DFT results

HfGe2Si3N8 (space group Pm) by PET-OMat-S (machine-learned potential) -> highest zone-centre vibration of the computed cell 981.1 cm⁻¹
MoWSi₄(100) slab (space group C2/m), 11.7 Å film by DFT (PBEsol) -> work function 4.50 eV
ZnHgS₂ (space group P3m1), Ag-on-Hg substitution (Ag_Hg) (site 3 of 3), 1 in 9 by revPBE+D3(BJ) (remark: doubtful: it includes the strain energy of another functional's geometry) -> substitution energy 0.77 eV
cubic perovskite strontium titanate, neutral Ti-on-Sr antisite defect (Ti_Sr), 35-atom cell, from the pure elements by DFT-LDA (remark: doubtful: it includes the strain energy of another functional's geometry) -> formation energy 5.66 eV
ZnCdO₂ (space group P4/mmm) by DFT (PBEsol) -> density of states within about 0.4 eV of the Fermi level 0.043 states/eV per atom
Mn₂SeTe (space group P4mm) by DFT-LDA -> density of states within about 0.2 eV of the Fermi level 0.683 states/eV per atom, mean Fermi velocity 2.648 10⁵ m/s, spin polarisation near the Fermi level 47.54 %, largest spin moment on one atom 1.587 μB
rock-salt sodium hydride by HSE06@PBE -> computed band gap 4.87 eV
Sn₂SiGeO₈ (space group Immm) by WC (remark: doubtful: it includes the strain energy of another functional's geometry) -> formation energy -1.87 eV per atom
ZrBr3 (space group P63/mcm), Ti substituting for Zr, 25% Ti by r2SCAN+rVV10 (remark: doubtful) -> net spin moment of the cell 0.669 μB, largest spin moment on one atom 0.718 μB
W2Mo5 (space group C2/m), (001) surface, 15.5 Å film by DFT (PBEsol) -> surface energy 3.69 J/m²
InBi (indium bismuthide) (space group P4/nmm) by DFT (PBE) -> density of states within about 0.2 eV of the Fermi level 0.281 states/eV per atom, mean Fermi velocity 6.010 10⁵ m/s
Cd5SSe4 (space group Imm2), neutral Li interstitial, 30-atom cell by r2SCAN meta-GGA -> largest shift of a host atom 0.139 Å
Ni2GaBi (space group Pmc21) by RPBE (remark: doubtful: it includes the strain energy of another functional's geometry) -> formation energy 0.07 eV per atom
Y4Hf2TiSnO14 (space group C2/m) by DFT-LDA -> electron effective mass 1.56 electron masses
TiS₃ (titanium trisulfide) (space group P2₁/m), neutral Ti vacancy (V_Ti), under -1% of biaxial strain in the (001) plane, 32-atom cell, Ti-rich by DFT-LDA (remark: doubtful: it includes the strain energy of another functional's geometry) -> formation energy 6.89 eV
In₄TeSeS₂ (space group P3m1), neutral In vacancy (V_In) (site 1 of 4), 32-atom cell by PBE+D3(BJ) (remark: doubtful) -> net spin moment of the cell 0.112 μB, largest spin moment on one atom 0.028 μB
SnS₂ (tin disulfide) (space group I4̄2d) by HSEsol -> computed band gap 2.61 eV; vs lab value: SnS2 (P-3m1): band gap 2.17 eV
ZnHgSeSO₈ (space group Pm), neutral interstitial H atom (Hᵢ), 24-atom cell by DFT (PBEsol) -> largest shift of a host atom 0.583 Å
InGaN2 (space group P-4m2), neutral In vacancy, 32-atom cell by DFT (PBEsol) -> mean outward shift of the defect site's first shell of neighbours 0.122 Å, largest shift of a host atom 0.143 Å
GaInPAs(112̄0) slab (space group R3m), 8.1 Å film by DFT (PBEsol) -> electron affinity 3.97 eV
GaInO₃ (space group R3c) by DFT (PBEsol) -> volume 11.0 Å³ per atom; vs lab value: GaInO3 (P63/mmc): volume 11.42 Å³/atom (diffraction)
PbGe (space group P3m1) by DFT (PBEsol) -> lattice constant a 3.923 Å, lattice constant c 11.89 Å, density 8.796 g/cm³, mean distance to the nearest neighbour 2.795 Å, shortest distance between two atoms 2.548 Å
TiHfAs₂Br₂ (space group Pm), atomically thin sheet, 1 layer by MACE-MPA-0+D3(BJ) (machine-learned potential) -> cleavage energy 0.53 J/m²
wulfenite (lead molybdate), (001)-oriented surface, 6.0 Å film by r2SCAN+rVV10 -> ionization energy 7.35 eV